Calculated properties

At the PBEsol level, Cs2CaI4 (I4/mmm) (+1.6% biaxial strain in the (001) plane, other dimensions held) shows an E_strained − E_unstrained of 2.362 meV/atom and an average in-plane stress (tensile positive) of 0.458 GPa.

According to TASK, K2H6GeO6 (R-3) has a m_e* of 0.54 mₑ.

At the rigid-ion Morse (force field) level, ZrGeO4 (zirconium germanate) (Cmmm) (-1.5% biaxial strain in the (010) plane) shows an E_strained − E_unstrained of 12.23 meV/atom and an average in-plane stress (tensile positive) of -12.24 GPa.

At the HSE06 level, Rb2BaCd2O4 (C2/m) shows a ρ_calc of 5.158 g cm⁻³, a mean nearest-neighbor separation of 2.349 angstrom, a length of lattice vector a of 13.19 angstrom, a lattice parameter b of 3.910 angstrom, a c-axis length of 9.577 angstrom and an interaxial angle β in the conventional cell of 128.9 degrees.

At the PBEsol level, CuCd2AlSe4 (I-42m) shows an elastic tensor component C13 of 53.15 GPa, an elastic tensor component C33 of 80.06 GPa, an elastic tensor component C44 of 27.93 GPa, a Poisson's ratio from the Hill-averaged bulk and shear moduli of 0.348, a longitudinal acoustic velocity (polycrystalline average) of 4.065 km/s and a v_t (polycrystal) of 1.962 km/s.

At the PBEsol level, Sc4AlN5 (Immm) shows a B_0 of 218 GPa.

According to vdW-DF2, Mo2Ru2CN (Pm) has a ΔE_f of 0.12 eV per atom.

According to PBEsol, BeHgMnTe3 (Imm2) (remark: not the ground state) has a magnetization M of 0.83 μB per atom.

According to PET-MAD-S 1.6 (machine-learned potential), L12 Pt3Mg (remark: without LO-TO splitting) has an ω_max(Γ) of 279 1/cm.

At the optB88-vdW level, ZnHg3Te4 (R3m) (on the lattice of CdHg3Te4) shows a calculated band gap of 0.00 eV.

At the PBEsol level, CaNiCu4 (P-6m2) shows a B_0 of 116 GPa.

According to MACE-MPA-0 (machine-learned potential), PbGe9 (I-4m2) has an elastic tensor component C44 of 34.47 GPa, a Poisson's ratio from the Hill-averaged bulk and shear moduli of 0.291, a longitudinal acoustic velocity (polycrystalline average) of 4.184 km/s, a v_t (polycrystal) of 2.271 km/s and a θ_D from elastic constants of 258.1 K.

According to MS-B86bl, θ-Al2O3 (C2/m) (-0.5% uniaxial strain along [010]) has an average volume per atom of 9.6 Å3/atom. As measured, unstrained Al2O3 (C2/m) has a volume of 9.37 Å³/atom (diffraction).

At the r2SCAN level, Sr3Al2O6 (tristrontium aluminate) (I4/mmm) (+0.8% biaxial strain in the (001) plane) shows a lowest ω_opt(Γ) (< 0 if imaginary) of 94.09 1/cm, an isotropic average of the lattice thermal conductivity tensor at 300 K of 7.973 W m-1 K-1, a κ_L (⊥ c, 300 K) of 8.916 W m-1 K-1, a c-axis phonon thermal conductivity κ_ph at T = 300 K of 6.088 W m-1 K-1 and a directionally averaged lattice thermal conductivity at 300 K without isotope scattering of 7.996 W m-1 K-1.

According to r2SCAN, Mg3BN3 (magnesium boron nitride) (P4/mmm) (-1.5% biaxial strain in the (001) plane) (remark: without LO-TO splitting) has an ω_max(Γ) of 1789 1/cm.

At the PET-MAD-S 1.6 (machine-learned potential) level, InGaZnO4 (IGZO) (R3m) shows an average volume per atom of 11.6 Å3/atom.

According to PBEsol+DMFT, Fe3PtPd2 (Cmmm) has a largest long-lived d-shell local moment in the paramagnetic state of 2.674 μ_B and a largest instantaneous d-electron local moment of 2.858 μ_B.

At the PBEsol level, RhCu (P4/nmm) shows a θ_D from elastic constants of 416.7 K.

At the MEAM (force field) level, Pt3Cu2 (R-3m) (at 12 GPa) shows an average volume per atom of 13.4 Å3/atom.

At the PBEsol level, WPt3 (I4/mmm) shows a ΔE_f of -0.28 eV per atom.

According to HSE06+D3, H3SBr (R3m) (+3% uniaxial strain along [1-100]) has a calculated band gap of 5.61 eV.

At the PBEsol level, ScZrSi2As2 (P4mm) shows a DOS within ~0.2 eV of E_F of 0.512 states/eV per atom, an isotropic shear modulus μ (Hill approximation) of 55.76 GPa, an E_VRH of 143.4 GPa, an elastic tensor component C11 of 185.9 GPa, an elastic tensor component C12 of 68.63 GPa and an elastic tensor component C13 of 82.18 GPa.

At the r2SCAN level, MgHg3ZnTe5 (R3m) (+2.4% uniaxial strain along [11-20], other dimensions held) shows a mean nearest-neighbor separation of 2.788 angstrom, a shortest bond length from Hg to its first coordination sphere of 2.839 angstrom and a first-shell Hg bond distance (max.) of 2.866 angstrom.

At the PET-OMat-S (machine-learned potential) level, MnGaSi (I4/mmm) (remark: without LO-TO splitting) shows an ω_max(Γ) of 432 1/cm.